{"formula": "TaO2F", "sg": "P42/mmc", "case": "-1.5% biaxial strain in the (001) plane", "xc": "DFT-PBE", "lattice strain perpendicular to the (001) planes [%]": 0.172}
{"formula": "trigonal Cd₄S₂SeTe", "sg": "P3m1", "case": "P3m1 site ordering, fraction of unlike pairs = 20%", "xc": "MACE-MPA-0 (machine-learned potential)", "total energy minus that of the P3m1 configuration in which 40% of pairs are unlike [meV per atom]": -2.596}
{"formula": "monoclinic K₂AuF₄", "sg": "C2/m", "xc": "DFT-PBE", "mass density [g cm⁻³]": 4.504, "length of lattice vector a [Å]": 12.47, "unit-cell parameter b [Å]": 3.641, "interaxial angle β in the conventional cell [deg]": 120.4}
{"formula": "tetragonal Cs₂PbSnI₆", "sg": "P4/m", "case": "(001) in-plane biaxial strain of -1.2%", "xc": "DFT-PBEsol", "lattice strain perpendicular to the (001) planes [%]": 0.573}
{"formula": "trigonal HfZrS₄", "sg": "P3m1", "xc": "PET-OMat-S+D3(BJ) (machine-learned potential)", "formation energy per atom [eV atom⁻¹]": -1.68}
{"formula": "Ti3ScN", "sg": "Pm-3m", "case": "at 1.5 GPa", "xc": "DFT-PBEsol", "length of lattice vector a [Å]": 4.184, "mass density [g cm⁻³]": 4.592, "average nearest-neighbor distance ⟨dNN⟩ [Å]": 2.265, "⟨dNN⟩ (Sc site, 12-fold coordination) [Å]": 2.959}
{"formula": "Cu3Au-type PtNi₃", "xc": "DFT-PBEsol", "volume per atom [Å^3/atom]": 11.7}
{"formula": "trigonal Ge₃N₄", "sg": "P31c", "case": "(0001) in-plane biaxial strain of -1%", "xc": "DFT-r2SCAN", "remark": "doubtful", "orientationally averaged effective hole mass (harmonic average) [m0]": 1.413}
{"formula": "orthorhombic Cr₄Nb₂Ge₅", "sg": "Ibam", "xc": "DFT-PBE", "magnetic moment per atom [μB per atom]": 0.00}
{"formula": "B2 CuPd", "sg": "Pm-3m", "xc": "DFT-PBEsol", "volume per atom [Å^3/atom]": 13.0, "experiment": "volume = 13.34 Å³/atom (diffraction)"}
{"formula": "zinc blende CuBr", "xc": "PET-MAD-S 1.6 (machine-learned potential)", "remark": "without LO-TO splitting", "highest-frequency Γ mode without LO–TO splitting [cm-1]": 137, "experiment": "highest zone-centre phonon = 135 cm⁻¹ (77 K, inelastic neutron scattering)"}
{"formula": "Ga5AlN6", "sg": "Cm", "xc": "PET-MAD-S 1.6 (machine-learned potential)", "min. optical phonon freq. at Γ (imag. as negative) [cm-1]": 125.7}
{"formula": "MnCoSeTe", "case": "freestanding sheet", "xc": "DFT-PBE", "remark": "doubtful", "work function φ [eV]": 4.06}
{"formula": "C11b NbSi₂", "sg": "I4/mmm", "xc": "DFT-PBEsol", "remark": "doubtful: it includes the strain energy of another functional's geometry", "formation energy per atom [eV atom⁻¹]": -0.56, "experiment": "NbSi2 (P6222): formation enthalpy = -32.1 kcal/mol (298 K)"}
{"formula": "rhombohedral InAlSb₂", "sg": "R3m", "case": "-3% uniaxial strain parallel to [0001]", "xc": "DFT-PBE", "length of lattice vector a [Å]": 4.577, "c [Å]": 21.61, "mass density [g cm⁻³]": 4.896, "average nearest-neighbor distance ⟨dNN⟩ [Å]": 2.718, "shortest center-to-vertex distance in the In coordination polyhedron [Å]": 2.814, "longest In–neighbour distance in the first coordination sphere [Å]": 2.828}
{"formula": "La3FeO6", "sg": "P3m1", "case": "on the lattice of La3LuO6", "xc": "DFT-PBE", "magnetic moment per atom [μB per atom]": 0.50}
{"formula": "rhombohedral KAuC₂N₂", "sg": "R3̄", "xc": "MACE-MPA-0 (machine-learned potential)", "formation energy per atom [eV atom⁻¹]": -0.18}
{"formula": "alpha-quartz SiO2", "sg": "P3121", "case": "+2% uniaxial strain along [0001], other dimensions held", "xc": "PBE0@PBE", "calculated minimum direct band gap [eV]": 8.678, "experiment": "unstrained SiO2 (P42/mnm): optical gap = 8.75 eV (single crystal, 290 K, optical absorption threshold)"}
{"formula": "tetragonal Co", "sg": "I4/mmm", "xc": "DFT-PBEsol", "DOS within ~0.2 eV of EF [states/eV per atom]": 1.317, "average vF [10⁵ m/s]": 3.422, "spin polarization near the Fermi level [%]": -78.22, "max. atomic spin moment ms [Bohr magnetons]": 1.726, "experiment": "Co (phase not stated): ordered moment = 1.71 μB (for Co, spin moment, 3d plus 4s, neutron diffraction)"}
{"formula": "karrooite (MgTi₂O₅)", "sg": "Cmcm", "case": "+1.5% biaxial strain in (001), no Poisson relaxation", "xc": "GFN1-xTB (tight binding)", "ΔE vs. the undeformed cell [meV per atom]": 4.262, "average in-plane normal stress (+ tensile, − compressive) [GPa]": 4.397}
{"formula": "monoclinic Ir₂PtNiSi₄", "sg": "Pm", "case": "+1.5% uniaxial strain parallel to [001]", "xc": "DFT-PBE", "longest Pt–neighbour distance in the first coordination sphere [Å]": 2.998, "average strain perpendicular to the loading direction [%]": -0.500}
{"formula": "trigonal Si₃Ge₂Sn", "sg": "P3m1", "case": "+1% biaxial strain in (0001), no Poisson relaxation", "xc": "GW (G₀W₀@PBE)", "calculated E_gap [eV]": 0.50}
{"formula": "rhombohedral RuRh", "sg": "R3̄m", "xc": "DFT-PBEsol", "remark": "doubtful: the average over energy may be far from the value at the Fermi level itself, and can even change the other way", "DOS within ~0.2 eV of EF [states/eV per atom]": 1.026}
{"formula": "orthorhombic MgCd₂Se₃", "sg": "Cmc2₁", "case": "using the MgCd₂S₃ cell parameters", "xc": "HSEsol", "calculated E_gap [eV]": 2.49}
{"formula": "hexagonal Ba₂CuSe₃", "sg": "P6̄", "xc": "DFT-PBE", "magnetic moment per atom [μB per atom]": 0.13}
{"formula": "orthorhombic ZrTiSiGe", "sg": "Pmm2", "xc": "PET-MAD-S 1.6 (machine-learned potential)", "formation energy per atom [eV atom⁻¹]": -0.56}
{"formula": "hexagonal HfTa₈AlC₆", "sg": "P6̄m2", "xc": "MACE-MPA-0 (machine-learned potential)", "volume per atom [Å^3/atom]": 13.1}
{"formula": "trigonal CdZn₂O₃", "sg": "P3m1", "case": "(0001) in-plane biaxial strain of -1%", "xc": "DFT-PBE", "volume per atom [Å^3/atom]": 13.6}
{"formula": "orthorhombic Ga₃AsBi₂", "sg": "Imm2", "case": "using the Ga₃AsSb₂ cell parameters", "xc": "DFT-PBEsol", "calculated E_gap [eV]": 0.00}
{"formula": "wurtzite MgTe", "sg": "P6₃mc", "xc": "DFT-r2SCAN", "remark": "without LO-TO splitting", "highest-frequency Γ mode without LO–TO splitting [cm-1]": 267}
{"formula": "In₄Te₂SeS", "case": "freestanding sheet, uniaxial Δa/a0 = -0.75%, with a the shortest lattice vector", "xc": "r²SCAN+rVV10", "remark": "doubtful", "ionization potential (IP) [eV]": 5.54}
{"formula": "calcite-type TiBO₃", "xc": "PET-OMat-S (machine-learned potential)", "volume per atom [Å^3/atom]": 9.6, "experiment": "volume = 9.42 Å³/atom (diffraction)"}